Relaxed structures from a DFT study of Fe on Ge's site in Ge (Fd-3m)

They can include metastable forms and reference structures, such as a clean host or a free molecule. Learned potentials proposed many of the starting structures, and made any amorphous part.

A periodic cell (FeGe53, charge -2, net moment 4 μB), relaxed in DD-RSH-CAM:
54
Lattice="8.5147 -8.5147 0 8.5147 0 8.5147 0 -8.5147 8.5147" pbc="T T T"
Ge 7.795 -6.356 2.111
Ge 4.966 -3.549 2.115
Ge 2.148 -0.733 2.115
Ge 6.399 -7.753 3.544
Ge 9.277 -10.645 3.554
Ge 3.554 -4.966 3.571
Ge 7.818 -9.215 4.927
Ge 10.634 -6.389 4.93
Ge 4.957 -6.417 4.978
Ge 2.104 -3.567 4.984
Ge 7.827 -3.532 4.98
Ge 4.975 -0.683 4.975
Ge 9.258 -13.506 6.409
Ge 12.076 -10.657 6.388
Ge 6.398 -10.632 6.367
Ge 3.528 -7.772 6.405
Ge 9.226 -7.803 6.385
Ge 6.37 -4.954 6.387
Ge 7.801 -12.076 7.782
Ge 4.953 -9.23 7.782
Ge 10.65 -9.228 7.797
Ge 2.06 -6.46 7.83
Ge 7.8 -6.38 7.797
Ge 13.496 -6.376 7.783
Ge 4.966 -3.549 7.841
Ge 10.649 -3.532 7.782
Ge 7.865 -0.642 7.808
Ge 6.38 -13.472 9.248
Ge 12.027 -13.516 9.164
Ge 3.556 -10.651 9.248
Ge 9.22 -10.654 9.224
Ge 14.937 -10.607 9.161
Ge 6.373 -7.809 9.223
Ge 12.076 -7.798 9.222
Ge 9.23 -4.954 9.223
Fe 9.215 -16.333 9.338
Ge 10.641 -12.092 10.627
Ge 7.802 -9.226 10.64
Ge 13.522 -9.213 10.623
Ge 4.933 -6.39 10.626
Ge 10.648 -6.383 10.639
Ge 7.814 -3.511 10.625
Ge 14.907 -13.482 12.027
Ge 12.064 -10.633 12.027
Ge 12.056 -16.363 12.062
Ge 9.178 -13.476 12.068
Ge 6.38 -10.645 12.082
Ge 9.225 -7.804 12.076
Ge 13.485 -12.058 13.448
Ge 10.656 -9.233 13.481
Ge 7.796 -6.372 13.481
Ge 14.915 -16.346 14.911
Ge 12.057 -13.485 14.881
Ge 9.194 -10.622 14.915

A periodic cell (FeGe53), relaxed in DD-RSH-CAM:
54
Lattice="8.5147 -8.5147 0 8.5147 0 8.5147 0 -8.5147 8.5147" pbc="T T T"
Ge 7.747 -6.281 2.139
Ge 4.973 -3.549 2.149
Ge 2.201 -0.814 2.141
Ge 9.235 -10.679 3.547
Ge 6.386 -7.779 3.521
Ge 3.546 -4.976 3.548
Ge 7.829 -9.203 4.931
Ge 10.638 -6.406 4.933
Ge 4.954 -6.394 4.988
Ge 2.114 -3.592 5.003
Ge 7.829 -3.507 5.002
Ge 4.993 -0.707 4.988
Ge 6.41 -10.626 6.341
Ge 9.246 -13.538 6.433
Ge 12.07 -10.656 6.372
Ge 3.523 -7.776 6.419
Ge 9.233 -7.804 6.384
Ge 6.391 -4.958 6.373
Ge 7.831 -12.034 7.773
Ge 4.997 -9.213 7.774
Ge 10.654 -9.23 7.795
Ge 7.81 -6.381 7.795
Ge 13.468 -6.396 7.776
Ge 4.971 -3.551 7.812
Ge 10.636 -3.574 7.775
Ge 2.024 -6.512 7.941
Ge 7.916 -0.592 7.936
Ge 6.367 -13.444 9.141
Ge 3.583 -10.677 9.143
Ge 12.044 -13.508 9.16
Ge 9.236 -10.639 9.229
Ge 14.929 -10.623 9.159
Ge 6.397 -7.805 9.223
Ge 12.065 -7.804 9.222
Ge 9.229 -4.971 9.227
Fe 9.221 -16.328 9.491
Ge 10.675 -12.062 10.621
Ge 7.82 -9.217 10.642
Ge 13.501 -9.229 10.615
Ge 4.965 -6.379 10.617
Ge 10.641 -6.394 10.643
Ge 7.793 -3.546 10.62
Ge 12.078 -16.344 12.034
Ge 14.903 -13.488 12.046
Ge 12.079 -10.632 12.047
Ge 9.232 -13.446 12.059
Ge 6.401 -10.636 12.06
Ge 9.231 -7.807 12.08
Ge 13.49 -12.062 13.463
Ge 10.665 -9.224 13.492
Ge 7.801 -6.385 13.491
Ge 14.937 -16.346 14.928
Ge 12.056 -13.497 14.856
Ge 9.219 -10.591 14.944

A periodic cell (FeGe53, net moment 2 μB), relaxed in DD-RSH-CAM:
54
Lattice="8.5147 -8.5147 0 8.5147 0 8.5147 0 -8.5147 8.5147" pbc="T T T"
Ge 4.969 -3.545 2.133
Ge 7.749 -6.332 2.15
Ge 2.177 -0.777 2.157
Ge 9.221 -10.658 3.539
Ge 6.379 -7.804 3.532
Ge 3.55 -4.968 3.554
Ge 7.812 -9.217 4.941
Ge 10.637 -6.392 4.941
Ge 4.962 -6.4 4.968
Ge 2.119 -3.559 4.973
Ge 7.814 -3.536 4.972
Ge 4.974 -0.695 4.97
Ge 9.257 -13.495 6.411
Ge 6.394 -10.634 6.367
Ge 12.065 -10.641 6.374
Ge 3.535 -7.769 6.41
Ge 9.225 -7.803 6.376
Ge 6.385 -4.966 6.373
Ge 7.819 -12.05 7.782
Ge 4.977 -9.21 7.781
Ge 10.644 -9.223 7.789
Ge 7.805 -6.385 7.788
Ge 13.469 -6.391 7.785
Ge 4.964 -3.551 7.792
Ge 10.636 -3.56 7.786
Ge 2.131 -6.386 7.862
Ge 7.776 -0.734 7.85
Ge 6.373 -13.462 9.185
Ge 12.072 -13.47 9.192
Ge 3.566 -10.657 9.185
Ge 14.88 -10.665 9.205
Ge 9.224 -10.633 9.224
Ge 6.393 -7.804 9.223
Ge 12.055 -7.803 9.222
Ge 9.226 -4.975 9.223
Fe 9.22 -16.331 9.275
Ge 10.658 -12.052 10.621
Ge 7.812 -9.214 10.644
Ge 13.475 -9.231 10.624
Ge 4.974 -6.372 10.619
Ge 10.641 -6.389 10.645
Ge 7.798 -3.557 10.625
Ge 12.069 -16.313 12.039
Ge 9.234 -13.47 12.043
Ge 14.908 -13.49 12.065
Ge 6.391 -10.635 12.068
Ge 12.056 -10.632 12.065
Ge 9.227 -7.802 12.083
Ge 13.483 -12.061 13.466
Ge 10.65 -9.213 13.5
Ge 7.815 -6.38 13.499
Ge 14.918 -16.329 14.92
Ge 12.056 -13.487 14.878
Ge 9.217 -10.624 14.921

A periodic cell (FeGe53, net moment 4 μB), relaxed in DD-RSH-CAM:
54
Lattice="8.5147 -8.5147 0 8.5147 0 8.5147 0 -8.5147 8.5147" pbc="T T T"
Ge 4.966 -3.549 2.12
Ge 7.765 -6.34 2.225
Ge 2.175 -0.749 2.226
Ge 3.543 -4.97 3.53
Ge 9.216 -10.667 3.553
Ge 6.361 -7.809 3.553
Ge 7.803 -9.225 4.962
Ge 4.948 -6.389 4.968
Ge 10.649 -6.382 4.964
Ge 2.124 -3.569 4.969
Ge 7.805 -3.526 4.97
Ge 4.988 -0.711 4.97
Ge 9.258 -13.496 6.39
Ge 12.068 -10.653 6.368
Ge 6.385 -10.643 6.381
Ge 3.534 -7.767 6.388
Ge 9.225 -7.803 6.376
Ge 6.378 -4.96 6.368
Ge 7.832 -12.056 7.784
Ge 4.972 -9.197 7.783
Ge 10.649 -9.227 7.786
Ge 2.085 -6.433 7.846
Ge 7.802 -6.38 7.787
Ge 13.479 -6.408 7.785
Ge 10.62 -3.55 7.787
Ge 4.966 -3.549 7.809
Ge 7.844 -0.666 7.84
Ge 6.407 -13.498 9.169
Ge 12.053 -13.491 9.164
Ge 3.531 -10.621 9.169
Ge 9.232 -10.636 9.222
Ge 14.909 -10.634 9.163
Ge 6.391 -7.797 9.221
Ge 12.059 -7.809 9.222
Ge 9.219 -4.971 9.223
Fe 9.22 -16.326 9.325
Ge 10.661 -12.066 10.617
Ge 7.818 -9.21 10.635
Ge 13.49 -9.237 10.617
Ge 4.962 -6.369 10.617
Ge 10.634 -6.395 10.637
Ge 7.79 -3.541 10.617
Ge 6.392 -10.639 12.038
Ge 12.093 -16.313 12.07
Ge 9.236 -13.453 12.069
Ge 14.902 -13.48 12.052
Ge 12.064 -10.64 12.052
Ge 9.226 -7.803 12.081
Ge 13.484 -12.06 13.469
Ge 10.651 -9.227 13.493
Ge 7.8 -6.379 13.493
Ge 14.912 -16.353 14.898
Ge 12.067 -13.476 14.895
Ge 9.195 -10.63 14.9

A periodic cell (FeGe53, charge -3, net moment 1 μB), relaxed in DD-RSH-CAM with forces of up to 0.11 eV/Å left:
54
Lattice="8.5147 -8.5147 0 8.5147 0 8.5147 0 -8.5147 8.5147" pbc="T T T"
Ge 4.972 -3.553 2.008
Ge 7.907 -6.478 2.235
Ge 2.057 -0.603 2.24
Ge 3.565 -4.958 3.491
Ge 9.227 -10.631 3.592
Ge 6.396 -7.812 3.592
Ge 4.951 -6.388 4.927
Ge 2.136 -3.571 4.924
Ge 7.804 -3.54 4.923
Ge 4.989 -0.723 4.921
Ge 7.787 -9.246 5.018
Ge 10.684 -6.355 5.021
Ge 9.274 -13.494 6.363
Ge 12.078 -10.665 6.354
Ge 3.544 -7.765 6.363
Ge 9.232 -7.806 6.41
Ge 6.377 -4.963 6.358
Ge 6.371 -10.665 6.462
Ge 7.833 -12.111 7.798
Ge 4.927 -9.205 7.801
Ge 10.67 -9.243 7.785
Ge 2.095 -6.435 7.797
Ge 7.799 -6.368 7.792
Ge 13.535 -6.415 7.79
Ge 4.971 -3.554 7.806
Ge 10.622 -3.5 7.799
Ge 7.833 -0.681 7.782
Fe 9.225 -16.33 9.221
Ge 12.05 -13.507 9.163
Ge 9.244 -10.671 9.22
Ge 14.921 -10.628 9.168
Ge 6.369 -7.796 9.224
Ge 12.09 -7.827 9.226
Ge 9.209 -4.946 9.233
Ge 6.474 -13.582 9.257
Ge 3.457 -10.561 9.264
Ge 10.669 -12.095 10.635
Ge 7.814 -9.229 10.594
Ge 13.523 -9.237 10.637
Ge 4.951 -6.366 10.639
Ge 10.648 -6.39 10.595
Ge 7.803 -3.505 10.64
Ge 6.373 -10.671 12.001
Ge 9.226 -7.813 12.046
Ge 12.075 -16.305 12.111
Ge 9.246 -13.49 12.104
Ge 14.905 -13.47 12.069
Ge 12.076 -10.649 12.066
Ge 13.488 -12.061 13.497
Ge 10.65 -9.232 13.465
Ge 7.809 -6.384 13.462
Ge 14.909 -16.377 14.865
Ge 9.175 -10.643 14.872
Ge 12.087 -13.461 14.988

A periodic cell (FeGe53, charge -3, net moment 3 μB), relaxed in DD-RSH-CAM with forces of up to 0.12 eV/Å left:
54
Lattice="8.5147 -8.5147 0 8.5147 0 8.5147 0 -8.5147 8.5147" pbc="T T T"
Ge 7.811 -6.381 2.103
Ge 4.972 -3.552 2.112
Ge 2.144 -0.713 2.104
Ge 6.405 -7.764 3.549
Ge 9.276 -10.634 3.55
Ge 3.552 -4.971 3.561
Ge 7.825 -9.214 4.938
Ge 10.642 -6.396 4.943
Ge 4.96 -6.418 4.961
Ge 2.107 -3.564 4.962
Ge 7.836 -3.542 4.952
Ge 4.983 -0.687 4.951
Ge 9.267 -13.498 6.401
Ge 12.083 -10.659 6.38
Ge 6.405 -10.633 6.378
Ge 3.541 -7.773 6.402
Ge 9.233 -7.806 6.408
Ge 6.379 -4.957 6.38
Ge 7.809 -12.081 7.789
Ge 4.96 -9.227 7.79
Ge 10.659 -9.238 7.79
Ge 2.088 -6.436 7.818
Ge 7.802 -6.378 7.791
Ge 13.498 -6.391 7.792
Ge 4.97 -3.554 7.814
Ge 10.648 -3.535 7.792
Ge 7.849 -0.672 7.798
Ge 12.047 -13.507 9.179
Ge 9.237 -10.663 9.233
Ge 14.927 -10.624 9.174
Ge 6.379 -7.801 9.233
Ge 12.079 -7.814 9.235
Ge 9.224 -4.955 9.235
Fe 9.219 -16.335 9.273
Ge 6.388 -13.483 9.256
Ge 3.558 -10.647 9.257
Ge 10.651 -12.099 10.63
Ge 7.814 -9.225 10.621
Ge 13.52 -9.225 10.63
Ge 4.941 -6.388 10.63
Ge 10.643 -6.393 10.631
Ge 7.812 -3.516 10.631
Ge 14.905 -13.479 12.05
Ge 12.072 -10.647 12.05
Ge 12.059 -16.36 12.072
Ge 9.192 -13.495 12.073
Ge 6.395 -10.645 12.074
Ge 9.226 -7.811 12.081
Ge 13.487 -12.065 13.469
Ge 10.657 -9.235 13.481
Ge 7.801 -6.38 13.482
Ge 14.912 -16.358 14.912
Ge 12.06 -13.49 14.903
Ge 9.192 -10.639 14.911

A periodic cell (FeGe53, charge -1, net moment 1 μB), relaxed in DD-RSH-CAM:
54
Lattice="8.5147 -8.5147 0 8.5147 0 8.5147 0 -8.5147 8.5147" pbc="T T T"
Ge 7.809 -6.409 2.084
Ge 4.97 -3.544 2.116
Ge 2.112 -0.699 2.084
Ge 9.24 -10.633 3.519
Ge 6.392 -7.787 3.521
Ge 3.552 -4.96 3.554
Ge 7.812 -9.215 4.93
Ge 10.638 -6.392 4.932
Ge 4.967 -6.401 4.958
Ge 2.111 -3.549 4.961
Ge 7.823 -3.543 4.964
Ge 4.97 -0.693 4.962
Ge 9.278 -13.496 6.422
Ge 6.401 -10.63 6.369
Ge 12.068 -10.648 6.373
Ge 9.225 -7.804 6.377
Ge 3.539 -7.748 6.417
Ge 6.382 -4.961 6.373
Ge 7.82 -12.057 7.781
Ge 4.974 -9.21 7.778
Ge 10.646 -9.227 7.79
Ge 7.802 -6.383 7.79
Ge 13.474 -6.392 7.783
Ge 4.963 -3.552 7.8
Ge 10.636 -3.554 7.785
Ge 2.118 -6.408 7.898
Ge 7.8 -0.704 7.9
Fe 9.217 -16.327 9.226
Ge 6.388 -13.48 9.197
Ge 12.071 -13.472 9.195
Ge 14.881 -10.663 9.203
Ge 3.55 -10.639 9.196
Ge 9.225 -10.639 9.23
Ge 6.389 -7.804 9.229
Ge 12.059 -7.804 9.228
Ge 9.224 -4.97 9.228
Ge 10.657 -12.061 10.632
Ge 7.813 -9.216 10.649
Ge 13.48 -9.234 10.634
Ge 4.969 -6.371 10.631
Ge 10.639 -6.39 10.649
Ge 7.795 -3.548 10.634
Ge 12.054 -16.331 12.03
Ge 9.213 -13.494 12.028
Ge 14.914 -13.493 12.074
Ge 6.387 -10.643 12.069
Ge 12.051 -10.629 12.074
Ge 9.226 -7.803 12.098
Ge 13.484 -12.06 13.471
Ge 10.65 -9.214 13.521
Ge 7.814 -6.381 13.521
Ge 14.917 -16.352 14.932
Ge 12.052 -13.491 14.881
Ge 9.194 -10.621 14.936

A periodic cell (FeGe53, charge -1, net moment 3 μB), relaxed in DD-RSH-CAM:
54
Lattice="8.5147 -8.5147 0 8.5147 0 8.5147 0 -8.5147 8.5147" pbc="T T T"
Ge 4.966 -3.549 2.103
Ge 7.789 -6.363 2.184
Ge 2.152 -0.723 2.184
Ge 3.55 -4.963 3.544
Ge 9.238 -10.651 3.551
Ge 6.376 -7.79 3.552
Ge 7.806 -9.222 4.952
Ge 4.954 -6.399 4.965
Ge 10.647 -6.383 4.956
Ge 2.115 -3.561 4.965
Ge 7.815 -3.536 4.965
Ge 4.978 -0.701 4.964
Ge 9.268 -13.494 6.393
Ge 12.075 -10.659 6.375
Ge 6.39 -10.638 6.383
Ge 3.536 -7.76 6.39
Ge 9.225 -7.804 6.383
Ge 6.37 -4.954 6.376
Ge 7.827 -12.065 7.782
Ge 4.964 -9.202 7.781
Ge 10.652 -9.231 7.789
Ge 2.085 -6.434 7.83
Ge 7.799 -6.377 7.789
Ge 13.487 -6.405 7.784
Ge 4.966 -3.549 7.828
Ge 10.625 -3.542 7.785
Ge 7.842 -0.667 7.816
Ge 6.406 -13.498 9.197
Ge 12.043 -13.502 9.169
Ge 3.533 -10.622 9.197
Ge 9.23 -10.643 9.226
Ge 14.92 -10.623 9.167
Ge 6.386 -7.799 9.226
Ge 12.063 -7.808 9.226
Ge 9.221 -4.966 9.227
Fe 9.217 -16.327 9.296
Ge 10.656 -12.077 10.624
Ge 7.814 -9.215 10.641
Ge 13.5 -9.231 10.623
Ge 4.952 -6.374 10.624
Ge 10.638 -6.391 10.643
Ge 7.798 -3.529 10.623
Ge 14.905 -13.48 12.049
Ge 12.064 -10.639 12.049
Ge 12.078 -16.33 12.07
Ge 9.216 -13.468 12.069
Ge 6.385 -10.646 12.053
Ge 9.226 -7.803 12.09
Ge 13.484 -12.06 13.468
Ge 10.654 -9.232 13.496
Ge 7.798 -6.375 13.496
Ge 14.908 -16.36 14.898
Ge 12.064 -13.48 14.9
Ge 9.184 -10.634 14.901

A periodic cell (FeGe53, charge -1, net moment 5 μB), relaxed in DD-RSH-CAM:
54
Lattice="8.5147 -8.5147 0 8.5147 0 8.5147 0 -8.5147 8.5147" pbc="T T T"
Ge 4.966 -3.548 2.137
Ge 7.775 -6.346 2.162
Ge 2.166 -0.741 2.163
Ge 9.241 -10.658 3.556
Ge 6.371 -7.785 3.555
Ge 3.543 -4.971 3.56
Ge 7.808 -9.219 4.943
Ge 10.645 -6.386 4.948
Ge 4.956 -6.394 4.976
Ge 2.12 -3.56 4.976
Ge 7.81 -3.539 4.975
Ge 4.976 -0.704 4.974
Ge 9.251 -13.497 6.394
Ge 12.069 -10.652 6.386
Ge 6.389 -10.638 6.373
Ge 3.531 -7.776 6.393
Ge 9.226 -7.803 6.384
Ge 6.377 -4.96 6.386
Ge 7.814 -12.065 7.779
Ge 4.961 -9.215 7.779
Ge 10.648 -9.226 7.796
Ge 2.071 -6.444 7.829
Ge 7.802 -6.382 7.796
Ge 13.489 -6.392 7.779
Ge 4.965 -3.55 7.813
Ge 10.637 -3.542 7.78
Ge 7.855 -0.659 7.816
Ge 6.38 -13.472 9.211
Ge 12.043 -13.5 9.162
Ge 3.556 -10.65 9.211
Ge 9.226 -10.649 9.226
Ge 14.919 -10.626 9.159
Ge 6.378 -7.803 9.226
Ge 12.072 -7.804 9.225
Ge 9.225 -4.959 9.225
Fe 9.215 -16.329 9.337
Ge 10.657 -12.082 10.619
Ge 7.81 -9.218 10.637
Ge 13.509 -9.231 10.618
Ge 4.944 -6.373 10.619
Ge 10.64 -6.389 10.637
Ge 7.797 -3.522 10.618
Ge 14.905 -13.481 12.037
Ge 12.065 -10.636 12.037
Ge 12.081 -16.332 12.072
Ge 9.215 -13.463 12.072
Ge 6.391 -10.638 12.072
Ge 9.225 -7.804 12.082
Ge 13.485 -12.059 13.452
Ge 10.657 -9.233 13.482
Ge 7.796 -6.373 13.482
Ge 14.914 -16.345 14.901
Ge 12.066 -13.479 14.888
Ge 9.201 -10.63 14.902
